First-principles data

Crystal  Symmetry  System  Functional  Remark  Result  experimental value
NbW2  C2/m  -  GGA-PBEsol  without LO-TO splitting  top zone-centre optical mode 265 1/cm  -
intermetallic Hf6Nb2WIn3  #65  -  GGA-PBEsol  -  incompressibility 125 GPa  -
Mg2RhAl3  R-3m  -  HSE06  -  average volume per atom 16.7 A^3/atom  -
palladosilicide (dipalladium silicide)  -  -  SCAN+rVV10  -  E_form -0.77 eV atom⁻¹  formation enthalpy -240.2 kJ/mol
ordered Al0.25Sc0.25In0.5N  #8  -  PET-OMAD-S (machine-learned potential)  -  average volume per atom 11.2 A^3/atom  -
Li2BaCaSbAs  C2/m  -  GGA-PBEsol  doubtful: it relaxed to a cell whose proportions differ from the given one's by over 8%  static dielectric constant ε_0 25.0  -
FePd2Cu  P4/mmm  -1.5% uniaxial strain along [001]  GGA-PBEsol  without LO-TO splitting  top zone-centre optical mode 260 1/cm  -
RuSn2  I4/mcm  -1% biaxial strain in the (110) plane  HISS  -  D(E) averaged from about 0.2 eV below to about 0.2 eV above E_F 0.421 states/eV per atom; strain-induced change in total energy 3.602 meV atom⁻¹; mean in-plane stress σ_∥ (positive = tensile) -3.014 GPa  -
Ruddlesden–Popper Sr4Ti3O10  -  -0.5% biaxial strain in the (001) plane  GGA-PBEsol  -  calculated VBM–CBM gap 1.86 eV  Sr4Ti3O10 (I4/mmm): band gap 3.39 eV (film, 49.3 nm, in the basal plane, ellipsometry and reflectivity)
ordered Mg0.5Hg0.25Zn0.25S  #156  at 4 GPa  r²SCAN+D3(BJ)  without LO-TO splitting  top zone-centre optical mode 422 1/cm  -
potassium lutetium iron oxide KLu2FeO6  #148  -  r²SCAN  -  average volume per atom 13.7 A^3/atom  -
titanium rhodium boride Ti2Rh6B  #225  -  PET-MAD-S 1.6 (machine-learned potential)  -  average volume per atom 13.4 A^3/atom  -